[OFR2] FeB-type ZrGe, at 4 gigapascals: average volume per atom = 18 A^3/atom
[PBEsol+DMFT] V2Mn2FeAl (Cmcm): largest screened d-shell local moment in the paramagnetic phase = 0.895 μ_B, largest instantaneous d-shell magnetic moment = 2.104 μ_B, quasiparticle mass enhancement 1/Z = 1.978
[PET-MAD-S 1.6 (machine-learned potential)] Nb3Ta2W3 (Immm): formation energy per atom = 0.0 eV per atom
[DFT-r2SCAN] Pb2ZnGe2O7 (P-42_1m), at 9 gigapascals: volumetric change = -9.620 %
[DFT-PBEsol] CaCe3Se4 (Cmmm): polycrystalline longitudinal sound velocity = 4.343 km/s, transverse sound velocity v_t of the polycrystalline aggregate = 2.515 km/s, elastic Debye temperature θ_D = 283.8 K
[DFT-HSE06] Sr2RhPt3Si4 (P-4m2) (remark: without LO-TO splitting): highest Γ-point phonon frequency = 337 cm^-1
[DFT-HSE06] Ta7Co (Pm-3) (remark: doubtful: it includes the strain energy of another functional's geometry): formation energy per atom = 0.1 eV per atom
[DFT-r2SCAN] Cu3AgCd2Si2Te8 (C2): formation energy per atom = -0.2 eV per atom
[DFT (LDA)] Pd6SbTe2 (I4mm): electronic density of states near the Fermi level (within about 0.2 eV) = 0.567 states/eV per atom
[PET-OMat-S (machine-learned potential)] Ca2PdGa3 (Fmmm): wavenumber of the lowest-lying optical phonon at the Brillouin zone centre (negative if imaginary) = -72.84 cm^-1
[r2SCAN+rVV10] Mo3Se2S2Te2 (Cm), at 4.5 GPa: cell parameter a = 12.69 Å, b = 3.297 Å, unit cell dimension c = 9.879 Å, mass per unit volume = 7.177 g cm⁻³, average nearest-neighbour interatomic distance = 2.488 Å, minimum first-shell coordination distance d_min of S = 2.393 Å
[HSE06+D3] C26H8F4N4S2 (P2_1/c), at 1.5 gigapascals: average volume per atom = 11 A^3/atom; vs lab value: C26H8F4N4S2 (P21/c) at ambient pressure: volume 12.05 Å³/atom (298 K, diffraction)
[DFT-PBEsol] InB3P3As (Cm), -0.5% biaxial strain parallel to (001): average volume per atom = 15 A^3/atom
[PET-MAD-S 1.6 (machine-learned potential)] SrMoSe3 (Pm-3m): average volume per atom = 25 A^3/atom
[DFT-r2SCAN] LiYbAg2Sb2 (P-3m1), +3% biaxial strain parallel to (0001) (remark: doubtful): strain energy = 13.68 meV per atom
[r2SCAN+SOC] Sc4ZrN5 (I4/m), +1% biaxial strain in the (100) plane, other dimensions held: electronic density of states near the Fermi level (within about 0.2 eV) = 0.145 states/eV per atom
[GLLB-SC] Sb2S3 (R-3c), at 0.5 gigapascals: hole conductivity effective mass (directional harmonic mean) = 0.878 m_e
[MVS] Mn4PdAl5 (P4/mmm): electronic density of states near the Fermi level (within about 0.2 eV) = 0.556 states/eV per atom, spin polarisation near the Fermi level = -10.38 %, largest single-site spin moment (m_max) = 2.994 μ_B
[TM] Ca3Cu2O5 (Immm) (remark: doubtful: it includes the strain energy of another functional's geometry): formation energy per atom = -2.1 eV per atom
[TM] BeAs2 (C2/c), at 12 GPa: average volume per atom = 16 A^3/atom
[DFT-HSE06] Zn2Si2P3Bi (C2): calculated E_g (direct) = 1.361 eV, hole conductivity effective mass (directional harmonic mean) = 0.225 m_e
[PBEsol+DMFT] Pd2AgSn (P4/mmm): calculated E_g = 0.0 eV
[rVV10] C10H4Br4N2 (Cc), at 6 gigapascals (remark: doubtful: the cell isn't fully relaxed): electron effective mass m* = 2.07 m_e
[DFT-PBEsol] Ir3CuAl4 (I4/mmm), I4/mmm order with 50% unlike pairs: average volume per atom = 13 A^3/atom
[PBEsol+DMFT] CoRhAs2 (P-3m1): largest screened d-shell local moment in the paramagnetic phase = 0.156 μ_B, largest instantaneous d-shell magnetic moment = 1.375 μ_B, quasiparticle mass enhancement 1/Z = 1.224
[HSE06+D3(BJ)] CTe2 (Ibam) (remark: doubtful: the gap is so narrow that the bands may be crossed or inverted): calculated E_g (direct) = 0.024 eV
[DFT-PBEsol] VMnAl2 (P4/mmm): electronic density of states near the Fermi level (within about 0.2 eV) = 0.718 states/eV per atom, spin polarisation near the Fermi level = 1.39 %, isotropic shear modulus μ (Hill approximation) = 68.23 GPa, Young's modulus (Voigt–Reuss–Hill average) = 176.3 GPa, C11 = 304.7 GPa, C12 = 36.42 GPa
[PBEsol+SOC] TiTaCo4Ag2 (P-4m2): total magnetic moment per atom = 0.1 μB/atom
[PET-OMat-S (machine-learned potential)] Rh2Ni (P-3m1): formation energy per atom = 0.0 eV per atom
[DFT-PBEsol] BiTe (P6_3/mmc) (remark: doubtful): electronic density of states near the Fermi level (within about 0.2 eV) = 0.817 states/eV per atom, total energy with respect to the NaCl-type structure = 205.1 meV per atom
[DFT-r2SCAN] Ta2Mo3C2N3 (P3m1): electronic density of states near the Fermi level (within about 0.2 eV) = 0.191 states/eV per atom
[MACE-MPA-0 (machine-learned potential)] Mn4CoIr7 (C2) (remark: not the ground state; without LO-TO splitting): highest Γ-point phonon frequency = 210 cm^-1